Crystal, Space group, Case, experimental value, Method, Remark, Result
orthorhombic NiW2B2, "Immm, no. 71", -, -, GGA-PBEsol, -, bulk elastic modulus 349 GPa
rhombohedral Al2In3P3Sb2, "R3m, no. 160", -, -, PET-OMat-S+D3(BJ) (machine-learned potential), -, lowest zone-centre optic mode frequency (negative when imaginary) 28.52 cm-1
tetragonal ordered CdS0.75Se0.25, "I4/mmm, no. 139", +1% uniaxial strain along [100], -, MACE-MPA-0 (machine-learned potential), -, lowest zone-centre optic mode frequency (negative when imaginary) 36.81 cm-1
monoclinic Sn2TiSe6, "C2/m, no. 12", on the lattice of ZrSn2Se6, -, r²SCAN+D3(BJ), doubtful: the gap is so narrow that the bands may be crossed or inverted, computed E_g^dir 0.321 eV
LaInO3, P63/mmc, +2.4% biaxial strain in the (0001) plane, -, GGA-PBEsol, -, lowest zone-centre optic mode frequency (negative when imaginary) 71.53 cm-1
trigonal Zr2TiS3Se3, "P3m1, no. 156", on the lattice of HfZr2S3Se3, -, HSE06+D3(BJ), without LO-TO splitting, highest-frequency Γ mode without LO–TO splitting 346 cm-1
CuPSe, Pmn21, -, -, vdW-DF2, -, N(E) within ~0.2 eV of E_F 0.416 states/eV per atom
orthorhombic Mg2BaSeS2, "Immm, no. 71", -, -, GGA-PBEsol, -, effective mass of electrons 0.40 m_e
tetragonal Ni4Nb4SiGe3, "I4mm, no. 107", -0.75% uniaxial strain along [110], -, PBEsol+DMFT, -, largest long-lived d-shell local moment in the paramagnetic state 0.131 μ_B; largest instantaneous d-electron local moment 1.731 μ_B; mass enhancement m*/m 1.266
La2Au4Zn2GaSn, C222, -, -, MACE-MPA-0 (machine-learned potential), -, "isotropic shear modulus μ (Hill approximation) 14.41 GPa; Hill Young's modulus E_H 40.74 GPa; highest zone-center phonon frequency of the computed cell 169.5 cm-1; E_mix (ref. LaAu2ZnGa and LaAu2ZnSn, both I-4m2) -2.274 meV/atom; isotropic Poisson ratio (VRH) 0.414; polycrystalline P-wave velocity 3.077 km/s"
Sr2AuSi, Amm2, -, -, GGA-PBEsol, -, intrinsic resistivity at 300 K 41 micro-ohm cm
PbCO2Cl, C2/m, "+2% biaxial strain in the (010) plane, other dimensions held", -, MN15, -, computed E_g^dir 6.239 eV
MgCd3S4, P-43m, -2.4% biaxial strain in the (001) plane, -, rev-vdW-DF2, -, total energy per atom referenced to zero strain 4.515 meV/atom; avg. in-plane stress (+ = tension) -1.171 GPa
cubic PtNbTa2, "Fm-3m, no. 225", -, -, rMS-RPBEl, -, cell volume per atom 17 Å³/atom
cubic W2VHf, "F-43m, no. 216", -, -, r²SCAN, -, average distance an electron travels between collisions at 300 K 3.926 nm
rhombohedral LaBr2, "R3m, no. 160", -, -, vdW-DF3-opt1, "doubtful: the average over energy may be far from the value at the Fermi level itself, and can even change the other way", N(E) within ~0.2 eV of E_F 1.464 states/eV per atom
tetragonal Al2InScN4, "P-4m2, no. 115", +0.8% biaxial strain in the (001) plane, -, vdW-DF-cx, -, computed E_g^dir 2.112 eV
tetragonal Ga2AgAsSe2, "I-4m2, no. 119", -, -, vdW-DF-C09, -, cell volume per atom 25 Å³/atom
Ca6Ni3Pd2Rh, Immm, -, -, HISS, -, "N(E) within ~0.4 eV of E_F 0.349 states/eV per atom; highest zone-center phonon frequency of the computed cell 233.2 cm-1; E_mix (ref. Ca2NiPd and Ca2NiRh, both Fm-3m) 4.654 meV/atom"
monoclinic ZrHfEu2P4, "P2/m, no. 10", -, -, GGA-PBEsol, not the ground state, density 7.096 g/cm^3; mean nearest-neighbor separation 2.686 Å; unit-cell parameter a 6.616 Å; b-axis length 3.821 Å; c lattice constant 6.824 Å; cell angle beta (conventional cell) 108.9 °
double perovskite TaAlSr2O6, "Fm-3m, no. 225", -, "static permittivity = 11.78 (cubic, ordered)", r²SCAN+D3(BJ), -, ε_s 22
orthorhombic AlNaH4, "Cmcm, no. 63", -, AlNaH4 (I41/a): formation enthalpy = -113 kJ/mol, GAM, -, formation enthalpy 0.1 eV/atom
tetragonal Al2InP2As, "I-4m2, no. 119", -, -, MACE-MPA-0 (machine-learned potential), -, elastic stiffness constant C44 50.72 GPa; isotropic Poisson ratio (VRH) 0.306; empirical Vickers hardness estimate 5.445 GPa; polycrystalline P-wave velocity 5.973 km/s; transverse sound velocity v_t of the polycrystalline aggregate 3.159 km/s; θ_D from elastic constants 367.5 K
monoclinic Al6ZnSr2, "C2/m, no. 12", -, -, GGA-PBEsol, without LO-TO splitting, highest-frequency Γ mode without LO–TO splitting 325 cm-1
orthorhombic Be3HgS2Se2, "Pmm2, no. 25", -, -, GGA-PBEsol, -, cell volume per atom 18 Å³/atom
rhombohedral Sn2Ge3Se2Te3, "R3m, no. 160", -, -, r²SCAN, -, cell volume per atom 28 Å³/atom
MgCd2Zn3Se6, Pmm2, -, -, r²SCAN, -, lowest zone-centre optic mode frequency (negative when imaginary) 33.98 cm-1; isotropic average of the lattice thermal conductivity tensor at 300 K 5.889 W/(m K); directionally averaged lattice thermal conductivity at 300 K without isotope scattering 6.069 W/(m K)
tetragonal BaLiOH, "P4/nmm, no. 129", -, -, rMGGAC, -, computed band gap 2.9 eV
monoclinic Cu3Hg2, "C2/m, no. 12", -, -, HSE, -, computed band gap 0.0 eV
tetragonal ordered Ba0.25Ca0.75Se, "P4/mmm, no. 123", -, -, r²SCAN, -, effective mass of electrons 0.42 m_e
tetragonal AuKSe2, "P4/mbm, no. 127", -1% biaxial strain in the (100) plane, unstrained AuKSe2 (P4/mbm): highest zone-centre phonon = 231 cm⁻¹ (far-infrared absorption), PET-MAD-S 1.6 (machine-learned potential), without LO-TO splitting, highest-frequency Γ mode without LO–TO splitting 226 cm-1
MgLa2TiO6, C2/m, -1.2% uniaxial strain along [001], "unstrained MgLa2TiO6 (P21/c): static permittivity = 27.6 (powder, microwave resonator)", GGA-PBEsol, -, ε_s 37